Crystal	Symmetry	Case	Method	Remark	Calculated energy gap [eV]	observed
cubic K2S(1 1 1) slab	Fm-3m, #225	12.7 Å film	HSE06@PBE	-	2.95	-
cubic SiSn(1 1 0) slab	F-43m, #216	8.6 Å film, hydrogen-capped	HSE06@PBE	-	1.73	-
1T-HfS2	P-3m1, #164	atomically thin sheet, 4 layers	optB88-vdW	-	1.26	HfS2 (P-3m1): band gap = 1.96 eV (n-type)
orthorhombic HfTiN(1 0 0) slab	Pmn2_1, #31	7.8 Å film	GGA-PBEsol	-	0.00	-
3C-SiC(1 1 0) slab	-	6.2 Å film, hydrogen-capped	HSE06 hybrid DFT	-	3.44	bulk SiC (β (cubic, 3C), F-43m): band gap = 2.3 eV
rhombohedral ZnSnS2	R3m, #160	atomically thin sheet, 2 layers	PBE0@PBE	-	2.66	-
La2BiAlO6	R-3	-	GW (G0W0 from PBE)	-	3.02	-
orthorhombic Ga2AlNAs2(0 1 0) slab	Imm2, #44	5.7 Å film	HSE06 hybrid DFT	doubtful: the step to a band edge, which was taken from another method's bands, may not hold here	0.00	-
In5GaTeSe5	-	atomically thin sheet	SCAN	-	1.77	-
tetragonal TaN	I4_1md, #109	-	HSE06 hybrid DFT	-	1.04	TaN (ε, hexagonal B35): band gap = 0 eV (a metal, no gap)
cubic CdF2(1 1 1) slab	-	9.5 Å film	HSE06@PBE	-	5.12	bulk CdF2 (cubic fluorite, Fm-3m): band gap = 8.0 eV
tetragonal CdCl2	P-4m2, #115	-	GGA-PBE	-	2.96	CdCl2 (R-3m): band gap = 6.4 eV (single crystal, near-normal-incidence reflectance)
WS2	P63/mmc	-	PBE+D3(BJ)	-	0.89	band gap = 1.35 eV (2H, bulk)
rhombohedral Li2ClI(11-20) slab	R-3m, #166	10.0 Å film	GGA-PBE	-	3.60	-
cubic ZrN(1 1 0) slab	-	11.2 Å film	GGA-PBEsol	-	0.00	bulk ZrN (Fm-3m): band gap = 0 eV (a metal, no gap)
InGa2Al2P5	R3m	(11-20) surface, 5.9 Å film	vdW-DF2	-	0.70	-